Calculations on Al2GeO5 (Pnma, no. 62) with PBEsol yield a calculated energy band gap of 3.8 eV.
Calculations on alpha-cristobalite SiO2 (P41212, no. 92) (-0.5% [001] uniaxial strain) with HSE06@PBE yield a calculated minimum direct energy gap of 7.327 eV. When unstrained SiO2 (P42/mnm) is measured, the optical gap is 8.75 eV (single crystal, 290 K, optical absorption threshold).
With GFN1-xTB (tight binding), we obtain for SnGe10Si (Pm, no. 6) an average volume per atom of 25 A^3/atom.
Calculations on SnSi4C5 (P3m1, no. 156) (-3.6% biaxial strain in (0001), no Poisson relaxation) with GFN1-xTB (tight binding) (remark: without LO-TO splitting) yield an ω_max(Γ) of 938 cm^-1.
With PBE, we obtain for CdHg4S5 (R3m, no. 160) a calculated energy band gap of 0.0 eV.
With PBEsol, we obtain for rhombohedral BiFeO3 (uniaxially strained by -3% along [1-100], zero transverse strain) a net magnetization of 0.0 μB/atom. As measured, BiFeO3 (perovskite) has a saturation moment per atom of 0.01 μB (in a saturating field, 5 K, weak ferromagnetism of canted antiferromagnet, epitaxial film, SQUID magnetometry).
Calculations on W2Se3Te (P3m1, no. 156) with PBE+D3(BJ) yield a calculated energy band gap of 0.7 eV.
Calculations on Mg2GeSiO6 (Cc) (+3% shear strain between [100] and [010]) with SevenNet-0 (machine-learned potential) yield a strain-induced change in total energy of 1.437 meV per atom and a shear stress of 1.298 GPa.
With r2SCAN, we obtain for Hg3Li (P63/mmc, no. 194) an average volume per atom of 22 A^3/atom.
With PBE, we obtain for ScGaAl2Sb4 (Cm, no. 8) an E_form of -0.2 eV atom⁻¹.
Calculations on Hg3Al2S6 (R3, no. 146) with HSE06@PBE yield a calculated minimum direct energy gap of 2.038 eV.
Calculations on CoNi3 (I4/mmm) with r2SCAN yield a DOS within ~0.2 eV of E_F of 1.149 states/eV per atom, a mean Fermi velocity ⟨v_F⟩ of 2.825 10⁵ m/s, a spin polarization near the Fermi level of -76.78 % and a maximum local spin moment of 1.918 μB. In the lab, CoNi3 (alloy, Fm-3m) shows an ordered moment of 1.9 μB (for Co, neutron diffuse scattering).